Simulation summary

## GdSiO (C2/m)
PBEsol results
remark: doubtful
mean electron effective mass: 0.49 m_e

## AlWCN (P3m1)
PET-OMat-S (machine-learned potential) results
elastic constant C44: 30.77 GPa
Poisson's ratio (Hill average): 0.371
longitudinal speed of sound in a polycrystal: 5.901 km/s
transverse speed of sound in a polycrystal: 2.673 km/s
elastic Debye temperature: 392.6 K

## tetragonal tantalum selenide Ta₂Se (P4/nmm, #129)
HSE06 results
theoretical band gap: 0.00 eV
lab value: band gap = 0 eV (a metal, no gap)

## BaMg2Se2S (Imm2)
PET-OMat-S (machine-learned potential) results
highest zone-centre vibration of the computed cell: 296.1 cm⁻¹
energy of mixing from BaMg2S3 and BaMg2Se3 in the Immm structure: 1.800 meV/atom

## monoclinic potassium copper hydride KCuH₂ (C2/m, #12), ε = +3% along [001], all other strain components zero
r²SCAN results
remark: without LO-TO splitting
highest zone-center phonon frequency: 1379 cm-1

## cubic V-Rh compound VRh (Pm3̄m, #221)
optPBE-vdW results
net magnetic moment: 0.84 μB/atom

## MgCdZnO3 (R3m)
PBEsol results
lowest optical phonon at the zone centre (negative if imaginary): 52.50 cm⁻¹

## trigonal Ge₂SnS₃Se₃ (P3m1, #156)
r2SCAN+D3(BJ) results
volume: 22.4 Å³/atom

## YLiAu4 (R3m)
r²SCAN results
resistivity times mean free path, ρλ (along c): 33.90 10⁻¹⁶ Ω m²

## trigonal TiTa₃C₂P₂ (P3m1, #156)
HSE06 results
remark: without LO-TO splitting
highest zone-center phonon frequency: 663 cm-1

## tetragonal Ti-Ru-Ni compound TiRu₂Ni (P4/mmm, #123)
HSE03 results
volume: 13.0 Å³/atom

## orthorhombic hafnium cobalt nitride Hf₂CoN (Cmcm, #63), ε = -2.4% along [010], all other strain components zero
r²SCAN results
lowest optical phonon at the zone centre (negative if imaginary): 37.74 cm⁻¹

## rhombohedral hafnium gallium nitride Hf₂GaN (R3m, #160), at 7.5 gigapascals
r²SCAN results
lattice constant a: 3.147 Å
lattice constant c: 20.72 Å
density: 12.35 g/cm³
mean distance to the nearest neighbour: 2.366 Å
shortest distance from Hf to its first shell of neighbours: 2.200 Å
longest distance from Hf to its first shell of neighbours: 2.233 Å

## monoclinic rubidium indium lanthanum sulfide Rb₂InLaS₄ (P2/m, #10)
PBEsol results
lowest optical phonon at the zone centre (negative if imaginary): 54.22 cm⁻¹

## cubic lithium magnesium rhodium hydride LiMgRhH₆ (F4̄3m, #216)
r²SCAN results
lowest optical phonon at the zone centre (negative if imaginary): -153.5 cm⁻¹
mean electronic relative permittivity: 4.497
long-wavelength refractive index (mean over directions): 2.121
birefringence (extraordinary less ordinary index): 0.000

## monoclinic Nb-Pd compound Nb₄Pd (C2/m, #12)
PBEsol results
bulk modulus: 190 GPa